Computed values

NbAgCo3Ni in R3m, +0.75% biaxial strain in the (0001) plane by DFT (r2SCAN) (remark: without LO-TO splitting) => highest-frequency Γ mode without LO–TO splitting 366 1/cm
tetragonal ZnAg$_{3}$Zr$_{4}$Bi$_{4}$ in I4mm by PET-OMat-S (machine-learned potential) (remark: without LO-TO splitting) => highest-frequency Γ mode without LO–TO splitting 213 1/cm
monoclinic In$_{6}$BiSbTe$_{4}$ in C2/m by DFT (r2SCAN) (remark: without LO-TO splitting) => highest-frequency Γ mode without LO–TO splitting 124 1/cm
tetragonal RbKLi$_{2}$Se$_{2}$ in P4mm, +1.5% biaxial strain in the (110) plane by DFT (PBEsol) (remark: without LO-TO splitting) => highest-frequency Γ mode without LO–TO splitting 358 1/cm
Cd3Hg2Te5 in R3m by PET-OMAD-S+D3(BJ) (machine-learned potential) (remark: without LO-TO splitting) => highest-frequency Γ mode without LO–TO splitting 164 1/cm
chalcopyrite CuGaSe$_{2}$, +1.6% uniaxial strain along [100], other dimensions held by DFT (PBEsol) (remark: without LO-TO splitting) => highest-frequency Γ mode without LO–TO splitting 237 1/cm [measured: unstrained CuGaSe2 (chalcopyrite, I-42d): highest zone-centre phonon 273 cm⁻¹ (single crystal, E mode, Raman)]
trigonal MgCd$_{2}$S$_{3}$ in P3m1, +3.6% biaxial strain in the (0001) plane by DFT (PBEsol) (remark: without LO-TO splitting) => highest-frequency Γ mode without LO–TO splitting 342 1/cm
tetragonal Nb$_{5}$Mo in P4/mmm by DFT (PBEsol) (remark: without LO-TO splitting) => highest-frequency Γ mode without LO–TO splitting 239 1/cm
BaSrSe2O8 in R-3, No. 148 by HISS+SOC (remark: without LO-TO splitting) => highest-frequency Γ mode without LO–TO splitting 968 1/cm
rhombohedral Hg$_{7}$S$_{2}$Se$_{3}$Te$_{2}$ in R3m by DFT (PBEsol) (remark: without LO-TO splitting) => highest-frequency Γ mode without LO–TO splitting 253 1/cm
tetragonal NaIn$_{3}$Sb$_{2}$Te$_{2}$ in P$\bar{4}$m2 by DFT (r2SCAN) (remark: without LO-TO splitting) => highest-frequency Γ mode without LO–TO splitting 189 1/cm
tetragonal MnCo$_{5}$Ni$_{2}$ in I4/mmm, on the lattice of MnCo5Pt2 by MACE-MPA-0 (machine-learned potential) (remark: without LO-TO splitting) => highest-frequency Γ mode without LO–TO splitting 203 1/cm
Zr4B2SbS in P-6m2 by SevenNet-0 (machine-learned potential) (remark: without LO-TO splitting) => highest-frequency Γ mode without LO–TO splitting 408 1/cm
tetragonal LaPt$_{2}$Sn$_{2}$ in I4/mmm by DFT (PBEsol) (remark: without LO-TO splitting) => highest-frequency Γ mode without LO–TO splitting 196 1/cm
cubic In$_{4}$Ni$_{4}$BiSb$_{3}$ in P$\bar{4}$3m by MACE-MPA-0 (machine-learned potential) (remark: without LO-TO splitting) => highest-frequency Γ mode without LO–TO splitting 166 1/cm
AgCuBi2Se4 in I-4, at 4 GPa by PET-OMAD-S+D3(BJ) (machine-learned potential) (remark: without LO-TO splitting) => highest-frequency Γ mode without LO–TO splitting 253 1/cm
Rh5Ag in P4/mmm, at 4 GPa by DFT (r2SCAN) (remark: without LO-TO splitting) => highest-frequency Γ mode without LO–TO splitting 241 1/cm
monoclinic ordered V$_{2}$In$_{0.5}$Ga$_{0.5}$ in C2/m by hybrid DFT (HSE06) (remark: without LO-TO splitting) => highest-frequency Γ mode without LO–TO splitting 321 1/cm
NiAs-type NiS by hybrid DFT (HSE06) (remark: without LO-TO splitting) => highest-frequency Γ mode without LO–TO splitting 281 1/cm [measured: NiS (R3m): highest zone-centre phonon 370 cm⁻¹ (Raman)]
trigonal TiSn$_{2}$S$_{3}$Se$_{3}$ in P3m1 by rVV10 (remark: without LO-TO splitting) => highest-frequency Γ mode without LO–TO splitting 316 1/cm
trigonal In$_{4}$Bi in P$\bar{3}$m1, +1.6% uniaxial strain along [1-100] by MACE-MPA-0 (machine-learned potential) (remark: without LO-TO splitting) => highest-frequency Γ mode without LO–TO splitting 90 1/cm
monoclinic ordered Y$_{2}$S$_{2.5}$Te$_{0.5}$ in C2/m by DFT (PBEsol) (remark: without LO-TO splitting) => highest-frequency Γ mode without LO–TO splitting 318 1/cm
1T-NbSe$_{2}$ by GFN1-xTB (tight binding) (remark: without LO-TO splitting) => highest-frequency Γ mode without LO–TO splitting 273 1/cm
Pt2Mo-type MoNi2 in Immm by hybrid DFT (HSE06) (remark: without LO-TO splitting) => highest-frequency Γ mode without LO–TO splitting 264 1/cm